First-principles data

Q: What does HISS give for U2O2Te [I4/mmm] (remark: doubtful)?
A: The calculated band gap is 0.00 eV.

Task: estimate the PBEsol result for Ni₂CuSn₂ [P3m1].
Answer: calculated band gap 0.00 eV

Q: What does PBEsol give for SrCuSn₂Ge [I4mm]?
A: The calculated band gap is 0.00 eV.

Task: estimate the r2SCAN+rVV10+SOC result for NbMo₂S₃Te₂Se [Cm].
Answer: calculated band gap 0.00 eV

Task: estimate the B1WC result for SrAg₂Te₂ [C2/c].
Answer: calculated band gap 1.80 eV

Task: estimate the HSE06 result for Ag₃LaGa₂O₆ [C2/m] (-2% strain applied along the [100] axis).
Answer: calculated band gap 2.27 eV

Task: estimate the PBEsol result for ordered Ga₀.₅Al₀.₅As₀.₇₅Sb₀.₂₅ [P3m1].
Answer: calculated band gap 0.00 eV

Q: What does LDA give for TaRu2 [P6422]?
A: The calculated band gap is 0.00 eV.

Task: estimate the r2SCAN result for KYSe2 [R-3m].
Answer: calculated band gap 2.37 eV

Q: What does LDA give for GaMnIr₂ [P4/mmm] (parallel spins)?
A: The calculated band gap is 0.00 eV.

Q: What does HSE06 give for MoPd2 [Cmcm]?
A: The calculated band gap is 0.00 eV.

Task: estimate the r2SCAN result for ordered Cd₀.₁₂₅Mg₀.₈₇₅O [P3m1].
Answer: calculated band gap 1.67 eV

Task: estimate the evGW0@r2SCAN result for Li₇TaO₆ [R3] (biaxially strained by +1% in the (10-10) plane).
Answer: calculated band gap 7.34 eV

Task: estimate the LDA result for AlAu₇ [P2/m].
Answer: calculated band gap 0.00 eV

Q: What does HSE06 give for Co₂NiPd [P4/nmm] (keeping the Co₂PtPd lattice)?
A: The calculated band gap is 0.00 eV.

Q: What does PBEsol0 give for BaAg₂SiSe₂Te₂ [Fmm2] (+3% [001] uniaxial strain, lateral dimensions fixed)?
A: The calculated band gap is 1.93 eV.

Q: What does PBEsol+U+SOC give for CeBiTe [P4/nmm]?
A: The calculated band gap is 0.00 eV.

Q: What does evGW0@PBEsol give for Ca₂BiI [R-3m] (keeping the Sr₂BiI lattice)?
A: The calculated band gap is 1.81 eV.

Task: estimate the HSE06 result for Cs₂AgCoCl₆ [P-3m1] (keeping the Rb₂AgCoCl₆ lattice).
Answer: calculated band gap 2.39 eV

Task: estimate the WC result for Sr₂Sb₂O₂Se₃ [C2/m].
Answer: calculated band gap 0.72 eV
In the lab, Sr2Sb2O2Se3 (P21/c) shows an optical gap of 1.72 eV (at an unstated temperature, by diffuse reflectance, on a powder).

Q: What does LDA give for C40 VSi2 [P6222] (-2% uniaxial strain along [0001])?
A: The calculated band gap is 0.00 eV.
Measurements on unstrained VSi2 (P6222) find a band gap of 0 eV (a metal, no gap).

Task: estimate the HSE06 result for Cu₂PtAl₃ [P4/mmm].
Answer: calculated band gap 0.00 eV

Q: What does evGW0@PBEsol give for Rb₂MgIBr₃ [Immm] (pressure: 1.5 GPa)?
A: The calculated band gap is 5.87 eV.

Task: estimate the HSEsol result for KMgAsO₄ [I-4].
Answer: calculated band gap 5.86 eV